## SrMg5Sn2(1 0 3) slab in Immm
r2SCAN results
workfunction: 3.94 eV

## Ti2NbBi(2 2 1) slab in P42/mmc
LDA results
workfunction: 4.02 eV

## Ti3Si(5 1 0) slab in P42/n
PBEsol results
workfunction: 3.83 eV

## SrIr2In2(1 1 2) slab in I4/mmm
r2SCAN+rVV10 results
workfunction: 4.15 eV

## Ca2Au6Si3(01-12) slab in R-3c
r2SCAN results
workfunction: 4.65 eV

## Cu2MnAl Heusler alloy(1 1 0) slab in Fm-3m
r2SCAN results
workfunction: 4.53 eV

## BaPb2Bi2 in I4/mmm, (107) surface
r2SCAN+rVV10 results
workfunction: 3.64 eV

## KBa4O5(1 0 3) slab in Immm
r2SCAN+rVV10 results
workfunction: 3.18 eV

## Ti3VMo(1 0 0) slab in P21/m
r2SCAN results
workfunction: 3.59 eV

## ZrPt(1 1 0) slab in Cmcm
r2SCAN+rVV10 results
workfunction: 4.44 eV

## CaAuIn2(1 1 2) slab in Cmcm
r2SCAN results
workfunction: 3.84 eV

## ErNiRh2B(1 0 1) slab in P4/mmm, spin-restricted
r2SCAN results
workfunction: 3.90 eV

## YBC in C2/m, (111) surface
r2SCAN results
workfunction: 2.92 eV

## VPt3(1 1 0) slab in Pm-3m
r2SCAN results
workfunction: 4.76 eV

## Zr3P in P42/n, (110) surface
r2SCAN results
workfunction: 3.09 eV

## Fe5Ni2(1 0 5) slab in I4/mmm
r2SCAN results
workfunction: 4.47 eV

## 9R Li in R-3m, (0001) surface
r2SCAN results
workfunction: 3.25 eV
experiment: Li (Im-3m): work function 2.9 eV

## CoSn2 in I4/mcm, (332) surface
r2SCAN results
workfunction: 4.42 eV

## LaCo2B2(1 0 5) slab in I4/mmm, spin-restricted
r2SCAN results
workfunction: 2.92 eV

## Hf6CN2(3-1-21) slab in P-31m
r2SCAN results
workfunction: 3.50 eV

## Co3Ga2Ge(1 0 0) slab in Cmmm
r2SCAN results
workfunction: 4.68 eV

## Nb8V(3 0 1) slab in I4/mmm
r2SCAN results
workfunction: 4.53 eV

## Mn5Co(1 0 0) slab in Cmmm
r2SCAN results
workfunction: 4.45 eV

## Na5Ca2(10-14) slab in R-3m
r2SCAN results
workfunction: 2.85 eV

## Sr4Zn(1 1 0) slab in I4/mmm
r2SCAN results
workfunction: 2.63 eV

## PrRhIn4(0 1 1) slab in Pmma
r2SCAN+rVV10 results
workfunction: 3.42 eV

## Pt2Mo-type MoNi2(1 1 0) slab, spin-restricted
r2SCAN+rVV10 results
workfunction: 5.04 eV

## Li2AgGa2(0001) slab in R-3m
r2SCAN results
workfunction: 2.65 eV

## Heusler Co2ZnGe(1 1 0) slab
r2SCAN results
workfunction: 4.84 eV

## Ni7PdSi8(1 1 -2) slab in P-1, spin-restricted
r2SCAN results
workfunction: 5.08 eV

## Hf2Ni2Si3 in C2/m, (20-1) surface, no spin
r2SCAN results
workfunction: 4.44 eV

## Hf3BeN(0 2 3) slab in Cmcm
r2SCAN results
workfunction: 4.14 eV